With DFT-r2SCAN, we obtain for Ca3STe2 in P-3m1, No. 164 a cell volume per atom of 29.2 Å³/atom.
With r2SCAN+D3(BJ), we obtain for Ga2AlTe3 in C2/m, No. 12 a cell volume per atom of 30.8 Å³/atom.
Calculations on Ga3BP2Sb2 in Cm, No. 8 with PET-OMAD-S (machine-learned potential) yield a cell volume per atom of 21.4 Å³/atom.
With DFT-r2SCAN, we obtain for VWMoGe6 in Fmm2, No. 42 a cell volume per atom of 14.9 Å³/atom.
With DFT-PBEsol, we obtain for GaSi3Sn4Bi4 in Cm, No. 8 a cell volume per atom of 24.5 Å³/atom.
Calculations on HgZnSe2 in Cm with DFT-PBEsol yield a cell volume per atom of 25.4 Å³/atom.
Calculations on Co6BPb2 in Fm-3m with MACE-MPA-0 (machine-learned potential) yield a cell volume per atom of 12.9 Å³/atom.
With vdW-DF, we obtain for Ba2SrAg3O6 in C2/m, No. 12 a cell volume per atom of 17.4 Å³/atom.
With EAM (force field), we obtain for FeCo4Pd3Pt2 in Pmmm, No. 47 a cell volume per atom of 13.0 Å³/atom.
With EAM (force field), we obtain for Co4Pt2Cu in R-3m, No. 166 a cell volume per atom of 12.3 Å³/atom.
Calculations on SrMgZn2F8 in Cmmm, No. 65 with r2SCAN+D3(BJ)+SOC yield a cell volume per atom of 12.9 Å³/atom.
With DFT-r2SCAN, we obtain for KNaZnO2 in C2/c, No. 15 a cell volume per atom of 14.9 Å³/atom. Measurements on KNaZnO2 (P21/c) find a volume of 15.13 Å³/atom (diffraction).